{"formula": "ScTiNbAu", "sg": "P4mm", "xc": "GGA-PBEsol", "min. optical phonon freq. at Γ (imag. as negative) [cm-1]": 110.2}
{"formula": "InAl2AsBi2", "sg": "P3m1", "xc": "MS2", "remark": "doubtful: it includes the strain energy of another functional's geometry", "formation energy [eV atom⁻¹]": 0.0}
{"formula": "ordered Hf0.5Zr0.5N", "sg": "I4_1/amd", "xc": "HSE06 hybrid DFT", "formation energy [eV atom⁻¹]": -1.8}
{"formula": "NbRhPtZn", "sg": "I-4m2", "xc": "SevenNet-0 (machine-learned potential)", "formation energy [eV atom⁻¹]": -0.5}
{"formula": "tetragonal GeP", "sg": "I4mm", "xc": "DFT-LDA", "atomic volume [Å3/atom]": 17, "observed": "GeP (C2/m): volume 20.75 Å³/atom (90 K, diffraction)"}
{"formula": "TaIr2Cu", "sg": "P4/mmm", "xc": "r2SCAN meta-GGA", "basal-plane resistivity scaling figure of merit (ρ0λ) [10⁻¹⁶ Ω m²]": 25.48, "ρ0λ along c [10⁻¹⁶ Ω m²]": 29.05}
{"formula": "Li2SnSe3", "sg": "Imm2", "xc": "HSE06 hybrid DFT", "density [g/cm^3]": 3.990, "average distance from each atom to its closest neighbor [Å]": 2.515, "length of lattice vector a [Å]": 4.104, "cell parameter along the b axis [Å]": 12.52, "c [Å]": 5.988, "average Sn-site bond length (4 nearest neighbors) [Å]": 2.554, "observed": "Li2SnSe3 (monoclinic): density 4.078 g/cm³ (single crystal, calculated from X-ray cell)"}
{"formula": "CsCl-type CoSi", "sg": "Pm-3m", "case": "under uniaxial strain of +1% in the [001] direction", "xc": "PET-OMat-S (machine-learned potential)", "remark": "without LO-TO splitting", "top zone-centre optical mode [cm-1]": 268, "observed": "unstrained CoSi (P213): highest zone-centre phonon 420 cm⁻¹ (single crystal, infrared reflectivity)"}
{"formula": "MgAgCl3", "sg": "P-31m", "xc": "optB88-vdW", "remark": "doubtful: it includes the strain energy of another functional's geometry", "formation energy [eV atom⁻¹]": -1.5}
{"formula": "ordered Hf0.5Zr0.5SeTe", "sg": "P-3m1", "case": "(0001) biaxial strain, ε = +0.5%", "xc": "rVV10", "atomic volume [Å3/atom]": 29}
{"formula": "ordered MgS0.5Te0.5", "sg": "P3m1", "case": "(0001) biaxial strain, ε = +2.25%", "xc": "PBEsol on HSE06 bands + SOC", "electron mobility averaged over all directions at 300 K [cm2/V·s]": 181.0, "average in-plane electron mobility at 300 K (strain plane) [cm2/V·s]": 179.9, "μe,⊥(300 K) along the strain-plane normal [cm2/V·s]": 183.3, "μp at 300 K (isotropic average) [cm2/V·s]": 27.59, "in-plane averaged hole mobility μh (strained plane, T = 300 K) [cm2/V·s]": 40.44, "mobility of holes along the normal to the strained plane at T = 300 K [cm2/V·s]": 1.891}
{"formula": "Au3Si", "sg": "I4/mcm", "case": "fixed Ir3Si cell", "xc": "GGA-PBEsol", "electronic DOS in a window of about ±0.2 eV centered on the Fermi energy [states/eV per atom]": 0.358}